DFT results

PBE predicts that HfTiN2 in P4/nmm (on the lattice of HfScN2) has a frequency of the lowest Γ-point optical mode (negative values denote imaginary frequencies) of 104.2 cm⁻¹. PBE+D3 gives CdZnS2 in P-4m2 (-4.5% uniaxial strain along [100]) a frequency of the lowest Γ-point optical mode (negative values denote imaginary frequencies) of 64.71 cm⁻¹. PET-OMat-S (machine-learned potential) predicts that DyY in P-6m2 has a frequency of the lowest Γ-point optical mode (negative values denote imaginary frequencies) of 70.81 cm⁻¹. MACE-MPA-0 (machine-learned potential) predicts that Y2Sc2AlInAs6 in P2/m has a frequency of the lowest Γ-point optical mode (negative values denote imaginary frequencies) of 46.21 cm⁻¹. PET-OMat-S (machine-learned potential) gives MnFe2Co3 in Cmmm a frequency of the lowest Γ-point optical mode (negative values denote imaginary frequencies) of 128.9 cm⁻¹. PBEsol predicts that Al5NP3As in Imm2 has a frequency of the lowest Γ-point optical mode (negative values denote imaginary frequencies) of 78.91 cm⁻¹. optB88-vdW gives t-zirconium oxide ((001) in-plane biaxial strain of +2.4%) a frequency of the lowest Γ-point optical mode (negative values denote imaginary frequencies) of 18.57 cm⁻¹. PET-MAD-S 1.6 (machine-learned potential) predicts that TiNb2TaC4 in P2/m has a frequency of the lowest Γ-point optical mode (negative values denote imaginary frequencies) of 106.6 cm⁻¹. PBEsol predicts that MoSiC2 in P3m1 (+3% uniaxial strain along [0001], other dimensions held) has a frequency of the lowest Γ-point optical mode (negative values denote imaginary frequencies) of 155.0 cm⁻¹. r2SCAN gives a sheet of PdTe2 (+1% biaxial strain in its plane) a frequency of the lowest Γ-point optical mode (negative values denote imaginary frequencies) of 66.40 cm⁻¹. RPBE gives HfSiC2 in P-4m2 a frequency of the lowest Γ-point optical mode (negative values denote imaginary frequencies) of 218.8 cm⁻¹. PET-OMat-S+D3(BJ) (machine-learned potential) predicts that 2H-WSe2 in P63/mmc (-2% biaxial strain in the (0001) plane) has a frequency of the lowest Γ-point optical mode (negative values denote imaginary frequencies) of 21.68 cm⁻¹. r²SCAN+D3(BJ)-ATM predicts that PAsO4 in Cmcm has a frequency of the lowest Γ-point optical mode (negative values denote imaginary frequencies) of -299.6 cm⁻¹. MEAM (force field) gives w-aluminium nitride (+2% strain along the [0001] axis, no transverse cell relaxation) a frequency of the lowest Γ-point optical mode (negative values denote imaginary frequencies) of 183.3 cm⁻¹. r2SCAN predicts that a nanosheet of Sn2SSe (remark: doubtful: it relaxed to a cell whose proportions differ from the given one's by over 8%) has a frequency of the lowest Γ-point optical mode (negative values denote imaginary frequencies) of 60.94 cm⁻¹. SevenNet-l3i5+D3(BJ) (machine-learned potential) predicts that 3R-MoSSe in R3m (uniaxial [11-20] strain of +1%) has a frequency of the lowest Γ-point optical mode (negative values denote imaginary frequencies) of 171.5 cm⁻¹. PET-MAD-S 1.6 (machine-learned potential) predicts that HfScW2Mo2 in Imm2 has a frequency of the lowest Γ-point optical mode (negative values denote imaginary frequencies) of 131.7 cm⁻¹. MACE-MPA-0 (machine-learned potential) predicts that CoAl3 in R-3m has a frequency of the lowest Γ-point optical mode (negative values denote imaginary frequencies) of 94.80 cm⁻¹. SevenNet-l3i5 (machine-learned potential) gives NaBO2 (sodium metaborate) in P2_1/c a frequency of the lowest Γ-point optical mode (negative values denote imaginary frequencies) of 25.64 cm⁻¹. LDA gives In2GeS in R3m a frequency of the lowest Γ-point optical mode (negative values denote imaginary frequencies) of 37.43 cm⁻¹. PBE gives GaAlN2 in R3m (on the lattice of InAlN2) a frequency of the lowest Γ-point optical mode (negative values denote imaginary frequencies) of 176.5 cm⁻¹, a mean high-frequency relative permittivity of 6.213 and a long-wavelength index of refraction (isotropic average) of 2.493. As measured, Al0.5Ga0.5N (alloy, P63mc) has an electronic permittivity of 4.4 (film, in the basal plane, infrared ellipsometry). SevenNet-0 (machine-learned potential) gives WO3 in Pm-3m (+1.5% biaxial strain in the (110) plane, other dimensions held) a frequency of the lowest Γ-point optical mode (negative values denote imaginary frequencies) of -194.7 cm⁻¹. PBEsol gives nitratine (nitrate of soda) in R-3c ((0001) in-plane biaxial strain of +2.4%) a frequency of the lowest Γ-point optical mode (negative values denote imaginary frequencies) of 71.83 cm⁻¹, a mean high-frequency relative permittivity of 2.269, a long-wavelength index of refraction (isotropic average) of 1.506 and a birefringence n∥ − n⊥ relative to the optic axis of -0.231. In the lab, unstrained NaNO3 (R-3c) shows a size of the birefringence of 0.25 (at 589 nm). In the lab, unstrained NaNO3 (nitratine, R-3c) shows a refractive index of 1.5 (at 589 nm, mean refractive index). GFN1-xTB (tight binding) gives Ga3AlN4 in P3m1 a frequency of the lowest Γ-point optical mode (negative values denote imaginary frequencies) of 72.45 cm⁻¹.